Calculated properties

PBE+D3(BJ) predicts that the indium aluminum gallium arsenide In9AlGa2As12 [Cm] has an energy of mixing from In3AlAs4 and In3GaAs4 in the R3m structure of 0.645 meV/atom. GGA-PBE predicts that the lanthanum silver oxide LaAgO2 [P63/mmc] has a lattice constant a of 3.841 Å and a lattice constant c of 12.36 Å. GGA-PBE gives the hafnium zirconium niobium nitride HfZrNbN3 [Imm2] a lattice constant a of 3.195 Å, a lattice constant b of 4.497 Å, a lattice constant c of 9.639 Å, a density of 9.703 g/cm³, a mean distance to the nearest neighbour of 2.232 Å and a shortest distance between two atoms of 2.205 Å. LDA predicts that FeSbS (010) [P21/c] (film 11.7 angstroms in thickness) (remark: doubtful) has an electron affinity of 4.65 eV. GGA-PBE gives a Cu substitutional on Ni in nickel disilicide (NiSi2) [Fm-3m] (1 of 8 replaced) a substitution energy of 1.72 eV. MACE-MPA-0 (machine-learned potential) predicts that MoCrSiGe (001) [P21] (film 4.8 angstroms in thickness) has a surface energy of 1.57 J/m2. HSE06@PBE gives a freestanding sheet of ordered SnS1.5Se0.5 [Pmc21] (layer number N = 1) a calculated band gap of 1.79 eV. GGA-PBEsol predicts that a neutral Ag vacancy defect in rock-salt silver chloride [Fm-3m] (in the silver-rich limit, using a cell of 32 atoms) has a formation energy of 0.06 eV. PET-OMAD-S (machine-learned potential) gives a freestanding sheet of ordered NbS0.5TeSe0.5 an energy of mixing from Nb2SSe3 and Nb2STe3 as such sheets of -8.369 meV/atom. LDA predicts that a neutral Al-on-Cu antisite (13-fold site) in Ag2Cu2Al [I4mm] (25-atom cell, from the pure elements) (remark: doubtful: it includes the strain energy of another functional's geometry) has a formation energy of -0.84 eV. GGA-PBE gives BAlN2 (100) [Pmn21] (film 4.2 angstroms in thickness) an ionization energy of 5.22 eV. B3LYP gives Mg2CdZn3O6 [C2] a calculated band gap of 3.10 eV. PBE+D4 gives a freestanding sheet of δ-gallium selenide (layer number N = 1) a calculated band gap of 2.06 eV. Measurements on GaSe (P63mc) find a band gap of 2.3 eV (film, 3 layers, 77 K, scanning tunnelling spectroscopy). GGA-PBE predicts that hexagonal MnNiGe has a volume of 12.6 Å³/atom. MACE-MPA-0 (machine-learned potential) predicts that a Si substitutional on P in Y2PCl3 [P4/mmm] (1 of 4 replaced) has a substitution energy of 2.09 eV. GGA-PBEsol predicts that intermetallic TaVRu2 (110) [P4/mmm] (film 6.2 angstroms in thickness) has a density of states within about 0.2 eV of the Fermi level of 1.045 states/eV per atom. PET-OMat-S+D3(BJ) (machine-learned potential) gives HgSbS2Cl [Pnma] a formation energy of -0.52 eV/atom. GGA-PBEsol predicts that Ti2HfCN2 [Immm] has a density of states within about 0.2 eV of the Fermi level of 0.327 states/eV per atom. revTPSS predicts that the cadmium aluminum tin oxide Cd3Al2SnO8 [Cm] (remark: doubtful: it includes the strain energy of another functional's geometry) has a formation energy of -1.83 eV/atom. GGA-PBEsol predicts that iron palladium (FePd) [R-3m] has a net magnetic moment of 1.62 μB/atom. In experiments on Fe0.5Pd0.5 (alloy, Fm-3m), the saturation moment per atom is 1.586 μB. LDA gives a sheet of alpha-SnO [P4/nmm] (2 layers) an electron affinity of 3.71 eV. In experiments on SnO (P4/nmm), the electron affinity is 3.8 eV (printed film about 4 nm thick, UPS). r²SCAN gives a substitutional O dopant in silicon-I (1 of 54 replaced) a substitution energy of -0.08 eV. GGA-PBE gives monoclinic aluminum niobate (100) [C2/m] (film 11.6 angstroms in thickness) (remark: doubtful: it includes the strain energy of another functional's geometry) a surface energy of 1.35 J/m2. GGA-PBEsol gives a neutral Si vacancy defect in calcium magnesium silicide (CaMgSi) [Pnma] (24-atom supercell) a mean outward shift of the defect site's first shell of neighbours of 0.033 Å and a largest shift of a host atom of 0.094 Å.